* cubic Laves phase TaCo₂: PBE0 spin magnetic moment μS on the cobalt atom 1.94 μ_B
* spinel CoCr₂O₄: revPBE spin magnetic moment μS on the cobalt atom 2.27 μ_B, spin magnetic moment μS on the chromium atom 2.39 μ_B
* Co₃S₄ (cobalt sulfide) [Fd-3m]: revTPSS spin magnetic moment μS on the cobalt atom 1.37 μ_B
* LaCoGe₃ (lanthanum cobalt germanide) [I4mm]: r2SCANh spin magnetic moment μS on the cobalt atom 0.00 μ_B
* calcite-type CoCO₃: BEEF-vdW spin magnetic moment μS on the cobalt atom 2.54 μ_B
* RbCoF₃ (rubidium cobalt fluoride) [Pm-3m]: PBE+D3 spin magnetic moment μS on the cobalt atom 2.50 μ_B; vs lab value: RbCoF3 (phase not stated): ordered moment 3 μB (for Co, 4.2 K)
* LuCoC₂ (lutetium cobalt carbide) [Amm2]: PBE0 spin magnetic moment μS on the cobalt atom 0.00 μ_B
* Co₂TiSi (cobalt titanium silicide) [Fm-3m]: OFR2 spin magnetic moment μS on the cobalt atom 1.05 μ_B, spin magnetic moment μS on the titanium atom 0.01 μ_B
* Co2MnSn [Fm-3m]: r2SCAN+D3 spin magnetic moment μS on the cobalt atom 1.06 μ_B, spin magnetic moment μS on the manganese atom 3.37 μ_B; vs lab value: ordered moment 0.75 μB (L2_1, for Co), ordered moment 3.6 μB (L2_1, for Mn)
* spinel Co₃O₄: HSE06 hybrid DFT spin magnetic moment μS on the cobalt atom 2.48 μ_B; vs lab value: ordered moment 3.26 μB (spinel, for Co, 4.2 K, Co2+ on tetrahedral A sites)
* cubic CoSe₂: HSEsol spin magnetic moment μS on the cobalt atom 1.29 μ_B
* double perovskite Ba₂CoWO₆: HSEsol spin magnetic moment μS on the cobalt atom 2.65 μ_B; vs lab value: ordered moment 2 μB (cubic double perovskite, rock-salt ordered, powder, for Co, 2 K, neutron diffraction)